Calculated properties

| crystal | space group | case | theory | volume per atom [Å3/atom] | expt. |
|---|---|---|---|---|---|
| Zn3Hf | Pm-3m, cubic | - | DFT-HSE06 | 16.5 | - |
| Sn2GeSi | I-42d, tetragonal | - | DFT-PBEsol | 27.8 | - |
| Mn5Si | Cmmm, orthorhombic | external pressure of 4 GPa | PET-OMat-S (machine-learned potential) | 10.8 | - |
| Au4Ca2Ba2As3P | Cm, monoclinic | external pressure of 1 GPa | GAM | 25.5 | - |
| CsHI2 | C2/c, monoclinic | - | rVV10 | 44.3 | - |
| Zn3CdO4 | Pmm2, orthorhombic | - | DFT-PBEsol | 12.7 | - |
| In5NP2As2 | R3m, rhombohedral | under biaxial strain of -0.8% in the (0001) plane | DFT-r2SCAN | 24.4 | - |
| RhMoWTa | P4mm, tetragonal | - | DFT-PBEsol | 15.6 | - |
| Al4Ti | I4/m, tetragonal | - | optB88-vdW | 16.3 | - |
| ZnSi3 | P-6m2, hexagonal | - | DFT-PBEsol | 14.3 | - |
| Ba2Ge3Si | P-6m2, hexagonal | - | PET-OMAD-S (machine-learned potential) | 26.8 | - |
| BaHBrCl | Pm, monoclinic | external pressure of 2 GPa | DFT (LDA) | 23.5 | - |
| rock-salt TlBr | Fm-3m | - | optB88-vdW | 37.4 | TlBr (Pm-3m): volume = 31.52 Å³/atom (diffraction) |
| Ba2HFI2 | P-4m2, tetragonal | - | DFT-r2SCAN | 29.2 | - |
| α-AlNaO2 | - | - | DFT-r2SCAN | 9.4 | - |
| Au5Y | P4/mmm, tetragonal | - | DFT-PBEsol | 18.8 | - |
| BeNaAs | P63/mmc, hexagonal | - | DFT-r2SCAN | 18.6 | volume = 18.85 Å³/atom (diffraction) |
| Mg2GaAsN4 | Pmn21 | - | DFT-r2SCAN | 11.8 | - |
| Ga5P2AsSb2 | R3m, rhombohedral | - | DFT-PBEsol | 23.9 | - |
| VAs4 | C2/c, monoclinic | - | DFT-r2SCAN | 19.3 | - |
| Sr2P | I41/amd, tetragonal | - | r2SCAN+SOC | 41.1 | - |
| LuMgNS | P4/mmm, tetragonal | - | DFT-r2SCAN | 15.5 | - |
| Fe5Hf | F-43m, cubic | external pressure of 7.5 GPa | optPBE-vdW | 12.6 | - |
| Cu3Te2 | P-3m1, trigonal | - | HISS | 19.9 | - |